rev-vdW-DF2 gives ZnSnS2 in P4mm, no. 99 (1 GPa) a V/N of 21.7 Å³/atom.
PET-OMat-S (machine-learned potential) predicts that LaBi2TiO6 in R3 has a V/N of 15.2 Å³/atom.
Experimentally, unstrained Mo3Si (Pm-3n) has a volume of 14.64 Å³/atom (diffraction). DFT-PBE gives A15 Mo3Si in Pm-3n (-1% biaxial strain in the (110) plane) a V/N of 14.6 Å³/atom.
PET-MAD-S 1.6 (machine-learned potential) predicts that In4YAl3N8 in Cm, no. 8 has a V/N of 13.7 Å³/atom.
In experiments on AlCu (C2/m), the volume is 14.03 Å³/atom (diffraction). DFT-PBEsol gives AlCu in R-3m, no. 166 a V/N of 13.3 Å³/atom.
MS2 predicts that Nb6CoCu in Pm-3 has a V/N of 16.4 Å³/atom.
DFT-PBEsol gives MgCd3Te4 in Cm, no. 8 ((010) in-plane biaxial strain of -1.2%) a V/N of 33.4 Å³/atom.
Measurements on Ti (P63/mmc) find a volume of 17.66 Å³/atom (diffraction). r2SCAN+rVV10 gives alpha-Ti in P63/mmc a V/N of 17.2 Å³/atom.
DFT-PBE predicts that ReAl6 in Cmcm, no. 63 (uniaxial [100] strain of +0.8%) has a V/N of 16.5 Å³/atom.
DFT-PBE gives Mg8S7Se in P3m1, no. 156 a V/N of 23.5 Å³/atom.
DFT-PBEsol gives GaAl4Sb5 in Imm2 a V/N of 29.2 Å³/atom.
DFT-PBEsol predicts that Pb2HfZrO6 in P4/mmm, no. 123 (2 GPa) has a V/N of 13.9 Å³/atom.
DFT-r2SCAN predicts that ThAl in Cmcm, no. 63 has a V/N of 26.9 Å³/atom.
As measured, unstrained La2O3 (Ia-3) has a volume of 18.62 Å³/atom (diffraction). DFT-PBEsol gives hexagonal La2O3 in P-3m1 (-2.4% biaxial strain in the (0001) plane) a V/N of 15.7 Å³/atom.
Experiment gives Cu (Fm-3m) a volume of 11.79 Å³/atom (293 K, diffraction). MEAM (force field) predicts that copper has a V/N of 11.8 Å³/atom.
DFT-PBE predicts that Pb2PtMoCl12 in C2/m has a V/N of 31.7 Å³/atom.